DFT results

With GFN1-xTB (tight binding), we obtain for ordered Sn0.25Si1.25Ge0.5C [P3m1, #156] a volume of 15.0 A^3/atom.
Calculations on Mn4CdSe4Te [Cm, #8] with MACE-MPA-0 (machine-learned potential) (remark: not the ground state) yield a volume of 28.5 A^3/atom.
Calculations on Ag3Pt [P4/mmm, #123] with r2SCAN meta-GGA yield a volume of 16.7 A^3/atom.
With PET-OMat-S (machine-learned potential), we obtain for ZrMg2N2 [P-3m1, #164] (-2% uniaxial strain along [0001]) a volume of 13.6 A^3/atom.
With TM, we obtain for Ba2IrO4 [I4/mmm] (-1% uniaxial strain along [110]) a volume of 15.3 A^3/atom.
Calculations on Mg2CaP2O8 [P-3, #147] with DFT (PBEsol) yield a volume of 13.4 A^3/atom.
With PET-OMat-S (machine-learned potential), we obtain for LiCsO [P4/nmm, #129] a volume of 19.4 A^3/atom.
With PET-OMAD-S (machine-learned potential), we obtain for ordered SrS0.5Se0.5 [R-3m, #166] a volume of 28.2 A^3/atom.
With r2SCAN meta-GGA, we obtain for Ga2ZnSTe2Se [P1, #1] (-0.8% biaxial strain in the (100) plane) a volume of 26.5 A^3/atom.
Calculations on ordered MoS0.5SeTe0.5 [Pm, #6] (-1% biaxial strain in the (001) plane) with r²SCAN+D3(BJ) yield a volume of 20.8 A^3/atom.
With GFN1-xTB (tight binding), we obtain for ordered Ge0.9Si0.1 [R3m, #160] a volume of 24.1 A^3/atom.
With r²SCAN+D3(BJ)-ATM, we obtain for PdCsBr3 [C2/m, #12] (+1.5% biaxial strain in the (100) plane) a volume of 36.6 A^3/atom.
Calculations on YSc2 [I4/mmm, #139] with optB88-vdW yield a volume of 26.4 A^3/atom.
With DFT (PBEsol), we obtain for CoDySi [P4/nmm, #129] a volume of 16.7 A^3/atom. Measurements on CoDySi (Pnma) find a volume of 16.86 Å³/atom (diffraction).
Calculations on CdBeO2 [I-42d, #122] with SCAN+rVV10 yield a volume of 10.3 A^3/atom.
Calculations on H6S2IBr [R3m, #160] with PBEsol+D3(BJ) (remark: doubtful: it relaxed to a cell whose proportions differ from the given one's by over 8%) yield a volume of 15.0 A^3/atom.
With PET-OMat-S (machine-learned potential), we obtain for ordered RhCd0.5Hg1.5 [Cmmm, #65] (+1.5% uniaxial strain along [010]) a volume of 18.8 A^3/atom.
With r²SCAN+D3(BJ)-ATM, we obtain for In2SrS4 [I422, #97] a volume of 25.8 A^3/atom. Experiment gives In2SrS4 (Fddd) a volume of 25.66 Å³/atom (diffraction).
With DFT-LDA, we obtain for ordered InP0.5As0.25Sb0.25 [P3m1, #156] (-1% biaxial strain in the (0001) plane) a volume of 27.3 A^3/atom.
With r²SCAN+D3(BJ), we obtain for ordered In0.5Ga0.5SeI [P1, #1] a volume of 33.5 A^3/atom.
Calculations on WSSe [P-3m1, #164] (-2.4% biaxial strain in the (0001) plane) with DFT-LDA yield a volume of 17.7 A^3/atom.
With HSE06 hybrid DFT, we obtain for InPt [R-3m, #166] a volume of 17.6 A^3/atom.
Calculations on In3SbS3 [Cm] with r2SCAN meta-GGA yield a volume of 31.1 A^3/atom.
With vdW-DF, we obtain for Cu2HgSnS4 [I-42m] (-2% uniaxial strain along [110]) a volume of 23.8 A^3/atom.
With r²SCAN+rVV10, we obtain for Ag2O [Fm-3m, #225] a volume of 15.2 A^3/atom. In the lab, Ag2O (Pn-3m) shows a volume of 17.50 Å³/atom (diffraction).
With DFT (PBEsol), we obtain for ZnMgNi3W [I4/mmm, #139] a volume of 12.6 A^3/atom.
With r2SCAN meta-GGA, we obtain for zinc blende ZnSe a volume of 22.7 A^3/atom. Experimentally, it has a volume of 22.76 Å³/atom (diffraction).
Calculations on BiSbS2F2 [Pmn2_1, #31] with HSE06+D3(BJ) yield a volume of 18.0 A^3/atom.
Calculations on IrLu [P6_3/mmc, #194] with HSE06 hybrid DFT yield a volume of 21.5 A^3/atom. When IrLu (Pm-3m) is measured, the volume is 18.50 Å³/atom (diffraction).
Calculations on ordered Mg0.5Zn0.5O [P-3m1, #164] (at 10 GPa) with DFT (PBEsol) yield a volume of 9.1 A^3/atom.
Calculations on zinc blende InN (-1% uniaxial strain along [110]) with GFN1-xTB (tight binding) yield a volume of 17.3 A^3/atom. Experimentally, unstrained InN (P63mc) has a volume of 15.39 Å³/atom (diffraction).
Calculations on LaAuO2 [R-3m] with HSE06 hybrid DFT yield a volume of 19.3 A^3/atom.